DFT results

Crystal, Space group, Case, Functional, Remark, Theoretical smallest direct gap [eV], observed
GeBi2Te4, -, "sheet, -1% uniaxial strain along a shortest lattice vector", GGA-PBE, -, 0.602, -
Al3GaO6, R3, uniaxial [11-20] strain of -2%, HSE06@PBE, -, 6.762, "Al3GaO6 (alloy, R-3c): band gap = 7.88 eV (film, XPS energy-loss onset)"
cubic spinel cadmium indate, -, -, PBE+D3, doubtful, 1.059, -
W2MoO9, Cmmm, -, DFT-LDA, doubtful: the gap is so narrow that the bands may be crossed or inverted, 0.890, -